Formula & Symmetry & System & Theory & Remark & Result & measured \\
\hline
double perovskite Ca$_2$FeO$_6$Os(010) slab & P2$_1$/c, No. 14 & thickness t = 11.0 Å & DFT-PBEsol & doubtful & theoretical band gap 0.22 eV & bulk Ca2FeO6Os (P21/c): band gap = 1.2 eV \\
L12 GeNi$_3$ & Pm$\bar{3}$m, No. 221 & lithium-for-germanium substitution (Li$_{Ge}$), sublattice concentration 1/8 & BEEF-vdW & - & electronic DOS in a window of about ±0.4 eV centered on the Fermi energy 0.857 states/eV per atom; degree of spin polarisation around E$_F$ -12.17 %; net μ$_{spin}$ per cell 2.272 μB; highest spin magnetic moment among all atomic sites 0.119 μB & - \\
ordered Mg$_{0.25}$Cd$_{0.25}$Zn$_{0.5}$O & I$\bar{4}$, No. 82 & phosphorus-for-oxygen substitution (P$_{O}$), sublattice concentration 1/16 & DFT-PBEsol & doubtful & net μ$_{spin}$ per cell 0.333 μB; highest spin magnetic moment among all atomic sites 0.113 μB & - \\
Al$_7$NiRu$_6$ & R$\bar{3}$, No. 148 & indium-for-aluminum substitution (In$_{Al}$) (next to 2 Ni and 6 Ru), sublattice concentration 1/14 & DFT-r2SCAN & - & electronic DOS in a window of about ±0.4 eV centered on the Fermi energy 0.663 states/eV per atom & - \\
CaFeO$_8$PtSr$_3$ & Amm2, No. 38 & - & DFT-r2SCAN & - & formation energy -2.33 eV atom⁻¹ & - \\
BaSb$_2$Zn$_2$ & P$\bar{3}$m1, No. 164 & - & r²SCAN+SOC & - & volume per atom 29.1 Å3/atom & - \\
Cs$_2$I$_4$Te(101) slab & I4/mmm, No. 139 & thickness t = 6.4 Å & TASK & - & valence band maximum below the vacuum level 5.17 eV & - \\
CrIr$_7$ & Fm$\bar{3}$m, No. 225 & cobalt-for-chromium substitution (Co$_{Cr}$), sublattice concentration 1/4 & PBEsol+DMFT & - & largest screened d-shell local moment in the paramagnetic phase 1.066 μB; largest instantaneous d-shell magnetic moment 2.336 μB & - \\